First-principles data

r2SCAN meta-GGA predicts that the (310) A15 IrMo₃ surface has a work function of 4.40 eV.
r2SCAN meta-GGA gives H₂V in I4/mmm, No. 139 a theoretical density of 4.44 g/cm3, an E_hull (compound itself excluded from the hull) of -97 meV per atom, an E_coh of 3.39 eV atom⁻¹ and a DOS(E_F) of 0.41 per eV per atom. Experiment gives H2V (Fm-3m) a density of 4.51 g/cm³ and a cohesive energy of 3.42 eV per atom.
r2SCAN meta-GGA predicts that AgLi₃Se₂ in Ibam, No. 72 has a magnetic moment of 0.00 μ_B/atom.
r2SCAN meta-GGA predicts that the (0001) CaO₆SiTe surface in P312, No. 149 has an E_vac − E_VBM of 4.79 eV.
r2SCAN meta-GGA gives BaF₆Zn₂ in P3̄1m, No. 162 a V/N of 15.4 A^3/atom.
r2SCAN meta-GGA gives the (210) surface of A15 V3Ir in Pm-3n a work function of 4.37 eV.
r2SCAN meta-GGA predicts that CaNi2GeSb in I4mm has an E_f of -0.54 eV atom⁻¹.
r²SCAN+DMFT at 600 K with a fixed double counting, paramagnetic gives Cu2Sb-type MnAlGe in P4/nmm a DMFT spectral gap in the paramagnetic state of 0.0 eV, a highest DMFT-calculated instantaneous local moment along the quantization axis of 2.59 μ_B and a largest dynamically screened local magnetic moment along a single axis in the paramagnetic phase (DMFT) of 1.97 μ_B. As measured, MnAlGe (P4/nmm) has a band gap of 0 eV (metallic, no gap).
r2SCAN meta-GGA predicts that P₃Sc₄Te in P6₃/mmc, No. 194 has a theoretical density of 4.10 g/cm3, an E_hull (compound itself excluded from the hull) of 1 meV per atom, an E_coh of 5.23 eV atom⁻¹ and a DOS(E_F) of 0.20 per eV per atom.
r2SCAN meta-GGA gives the (101̄3) BrCl₂K₃ surface in P3̄m1, No. 164 a surface energy of 0.21 J/m².
r²SCAN+rVV10 predicts that AsLa₄Te₇ in P4̄m2, No. 115 has a B_0 of 61 GPa.
r2SCAN meta-GGA predicts that Fe₄Ni in Fmmm, No. 69 has a B_0 of 181 GPa. Experiment gives Fe0.8Ni0.2 (alloy, ε (hcp), P63/mmc) a bulk modulus of 171.8 GPa (high-pressure phase, extrapolated to zero pressure, diamond-anvil XRD).